Simulation summary

DFT (PBEsol) gives TiMo intermetallic [R-3m] a mean density of states in a window of roughly ±0.2 eV centred on EF of 1.173 states/eV per atom.
DFT (PBE) gives Mg2CdPb intermetallic [Pmm2] (biaxially strained by -2% in the (100) plane) an a-axis lattice constant of 3.427 Å, a unit-cell parameter b of 5.237 Å, a c-axis lattice parameter of 5.288 Å, a calculated density of 6.442 g cm⁻³, a mean distance to the closest neighbouring atom of 3.105 Å and a smallest first-neighbour distance of cadmium of 3.073 Å.
vdW-DF-C09 gives CoAu2AgSn4 [P2/m] a calculated energy band gap of 0.0 eV.
DFT (PBE) gives Be2TaScSn2 [P-3m1] (at 4 GPa) a volume of 17 Å³ per atom.
r2SCAN meta-GGA predicts that AlB2-type VB2 [P6/mmm] has a volume of 8 Å³ per atom. Experimentally, it has a volume of 7.93 Å³/atom (295 K, diffraction).
r²SCAN+rVV10 predicts that Hf6CN5 [P-3m1] has a mean density of states in a window of roughly ±0.4 eV centred on EF of 0.264 states/eV per atom.
DFT (PBEsol) predicts that 3C-germanium carbide (biaxially strained by +2% in the (001) plane) has an average high-frequency dielectric constant of 8.166, a directionally averaged long-wavelength refractive index of 2.857 and an extraordinary minus ordinary refractive index of -0.052.
DFT (PBEsol) gives germanium dioxide [Ima2] (remark: doubtful) a mean distance to the closest neighbouring atom of 1.745 Å, an a-axis lattice constant of 10.92 Å, a unit-cell parameter b of 8.301 Å, a c-axis lattice parameter of 5.080 Å and a mean bond length between the Ge site and its 4 nearest neighbours of 1.752 Å.
PBE+D3(BJ) gives ZnHgI4 [P-4m2] (remark: without LO-TO splitting) a top zone-centre optical mode of 195 1/cm.
DFT (PBE) predicts that Mn2FeNi intermetallic [P4/mmm] (-2.25% [110] uniaxial strain, lateral dimensions fixed) has a mean density of states in a window of roughly ±0.2 eV centred on EF of 0.959 states/eV per atom, a spin polarization near EF of 33.68 %, a highest spin moment of any atom of 3.476 μ_B, a strain energy of 6.462 meV atom⁻¹ and a σ_uniaxial (tensile > 0) of -7.661 GPa.
PET-OMAD-S (machine-learned potential) predicts that Hf3VC2N2 [R3m] has a bulk modulus B0 of 247 GPa.
DFT (PBEsol) predicts that SnSe2 [Fd-3m] (on the lattice of SnS2) (remark: doubtful) has a mean density of states in a window of roughly ±0.4 eV centred on EF of 0.215 states/eV per atom.